Computed values

| Crystal | Symmetry | Case | Theory | Remark | Result | experiment |
|---|---|---|---|---|---|---|
| Sc2InN3 | P-3m1 | - | DFT-HSE06 | - | theoretical band gap 2.14 eV | - |
| CuSe | Pmmn | - | PBE+D3(BJ) | - | density of states within about 0.2 eV of the Fermi level 0.449 states/eV per atom; mean Fermi velocity 5.301 10⁵ m/s | - |
| NiSe | P42/mmc | -1.5% uniaxial strain along [001] | DFT-PBEsol | - | volume 18.1 Å³ per atom | unstrained NiSe (P63/mmc): volume = 15.51 Å³/atom (diffraction) |
| In3AsSb2 | I-4m2 | +2.25% equibiaxial strain in (001) | DFT-PBE | without LO-TO splitting | highest zone-center phonon 184 cm⁻¹ | - |
| BiCuS2 | R3m | - | DFT (LDA) | - | density of states within about 0.2 eV of the Fermi level 0.479 states/eV per atom; mean Fermi velocity 5.023 10⁵ m/s | - |
| ordered Sn0.5Ge0.5 | F-43m | - | DFT-PBEsol | without LO-TO splitting | highest zone-center phonon 228 cm⁻¹ | - |
| Cd2Sn2AsP3 | Cm | - | DFT-PBEsol | doubtful: it includes the strain energy of another functional's geometry | formation energy -0.05 eV per atom | - |
| Al3N2P | P3m1 | - | DFT-PBEsol | - | elastic constant C33 320.4 GPa; elastic constant C44 47.33 GPa; Drude plasma energy (mean over directions) 3.017 eV; Drude plasma energy (in the basal plane) 3.255 eV; Drude plasma energy (along c) 2.474 eV; resistivity times mean free path, ρλ (mean over directions) 32.33 10⁻¹⁶ Ω m² | - |
| VZrHfN3 | P3m1 | - | PET-MAD-S 1.6 (machine-learned potential) | - | volume 10.8 Å³ per atom | - |
| W2Nb2SSe7 | P3m1 | at p = 4 GPa | PBE+D3(BJ) | - | change in volume -6.148 % | - |
| PdPt2IrSi4 | Pm | - | DFT-r2SCAN | - | volume 14.8 Å³ per atom | - |
| AlWZrC | P3m1 | 33% unlike-species pairs, P3m1 ordering | DFT-PBE | doubtful: it includes the strain energy of another functional's geometry | energy relative to the P-6m2 order -18.32 meV/atom | - |
| AlGa2B3N6 | Amm2 | at p = 3 GPa | HSE06@PBE | - | theoretical band gap 3.60 eV | - |
| RhTi | P4/mmm | +2.4% equibiaxial strain in (001) | PW91 | - | volume 15.2 Å³ per atom | unstrained RhTi (P4/mmm): volume = 14.95 Å³/atom (diffraction) |
| TaAs | I4_1md | - | DFT (LDA) | - | lattice constant a 3.414 Å; lattice constant c 11.54 Å; density 12.63 g/cm³; mean distance to the nearest neighbour 2.584 Å | a = 3.435, c = 11.641 Å (body-centred tetragonal NbAs type, literature crystal structure determination) |
| Pd3Ca2Ba2HgO8 | P4/mmm | - | PET-OMat-S (machine-learned potential) | - | elastic constant C44 9.13 GPa; Poisson's ratio (Hill average) 0.352 | - |